Simulation summary

Q: What does PET-OMat-S (machine-learned potential) give for Ta₂NbCo₉ (P-3m1) (under uniaxial strain of -1.5% in the [11-20] direction)?
A: The strain energy per atom is 2.889 meV per atom and the uniaxial stress (tension positive) is -5.229 GPa.

Task: estimate the DFT-LDA result for a 2D sheet of ordered WS₁.₅Se₀.₅ (remark: doubtful).
Answer: VBM depth below vacuum 5.58 eV

Task: estimate the DFT-LDA result for GaAlAsSb (R3m).
Answer: formation energy from the elements -0.21 eV/atom

Task: estimate the rev-vdW-DF2 result for Cr2PBr2I (Pmm2).
Answer: calculated band gap 0.00 eV

Q: What does rev-vdW-DF2 give for Sc2Ge2Te5 (P-3m1) (-2.4% uniaxial strain along [0001])?
A: The unit-cell parameter a is 4.192 angstrom, the c-axis length is 16.65 angstrom, the density is 5.721 g/cm^3, the nearest-neighbor distance averaged over all atoms is 2.911 angstrom, the distance from tellurium to the closest atom in its first coordination shell is 2.841 angstrom and the maximum first-shell Te–neighbour separation r_max is 3.055 angstrom.

Q: What does DFT (PBE) give for ordered Sc₀.₇₅Ga₀.₂₅N (Pm)?
A: The ⟨dNN⟩ (Sc site, 4-fold coordination) is 2.151 angstrom.

Task: estimate the PW91 result for HfGeO4 (P-421m) (+2.4% biaxial strain in the (001) plane, other dimensions held).
Answer: mh* (harmonic average over directions) 2.011 m_e

As measured, LiO (P63/mmc) has an optical gap of 3.0 eV (powder, 295 K, UV/Vis diffuse reflectance).
Q: What does WC give for hexagonal LiO?
A: The calculated band gap is 2.15 eV.

Q: What does r2SCAN meta-GGA give for GaAlSe3 (C2/m) (on the lattice of GaAlS3)?
A: The calculated minimum direct band gap is 1.470 eV.

Q: What does DFT (PBE) give for a 2D sheet of Sn₂PtS₄Se₂ (ε_biax = -1.6% in plane) (remark: without LO-TO splitting)?
A: The highest phonon wavenumber at q = 0 (without LO–TO splitting) is 322 cm^-1.

Q: What does r2SCAN meta-GGA give for KMgP (P4/nmm)?
A: The calculated minimum direct band gap is 2.351 eV.

In experiments on TaP (I41md), the bulk modulus is 225 GPa (synchrotron XRD in a diamond anvil cell).
Task: estimate the optB88-vdW result for TaP (I41md).
Answer: compression modulus 201 GPa

Q: What does r2SCAN meta-GGA give for TlGaO2 (P4mm)?
A: The electron band mass is 0.26 m_e.

Task: estimate the DFT-LDA result for Cd5S4Se (I4/mmm) (remark: doubtful).
Answer: DOS within ~0.2 eV of EF 0.098 states/eV per atom

Task: estimate the DFT (PBE) result for ordered In₀.₅Al₀.₅BN₂ (P3m1).
Answer: stiffness matrix element C13 102.5 GPa, stiffness matrix element C33 594.8 GPa and stiffness matrix element C44 72.31 GPa

Task: estimate the r2SCAN+rVV10 result for ZrCu₅ (F-43m).
Answer: DOS within ~0.2 eV of EF 0.533 states/eV per atom

Q: What does DFT (PBE) give for SrZnNF (P4/nmm) (remark: doubtful: it includes the strain energy of another functional's geometry)?
A: The formation energy from the elements is -1.51 eV/atom.

Task: estimate the AM05 result for Co₅Pd (Amm2) (remark: doubtful: it includes the strain energy of another functional's geometry).
Answer: formation energy from the elements 0.06 eV/atom

Task: estimate the DFT (PBE) result for KBiO₂ (R-3m).
Answer: electron band mass 0.35 m_e

Task: estimate the DFT (PBE) result for MgZn4CoO6 (P3m1) (remark: not the ground state).
Answer: volume per atom 12.2 Å^3/atom

Q: What does DFT (PBEsol) give for Hf₃Zr₂CN₄ (R3m) (ε_biax = +2% in the (10-10) plane)?
A: The volume per atom is 12.0 Å^3/atom.

Task: estimate the DFT (PBEsol) result for ordered Ba₀.₅Ca₀.₅HfO₃ (P4/mmm).
Answer: lowest Γ-point phonon frequency excluding acoustic modes (imaginary reported as negative) -148.6 cm^-1

Q: What does DFT (PBE) give for V₂SiN₂S₂ (P-6m2) (ε_biax = -0.8% in the (0001) plane)?
A: The calculated band gap is 0.00 eV.

Q: What does PET-MAD-S 1.6+D3(BJ) (machine-learned potential) give for YSc₂AlN₄ (R3m)?
A: The volume per atom is 11.2 Å^3/atom.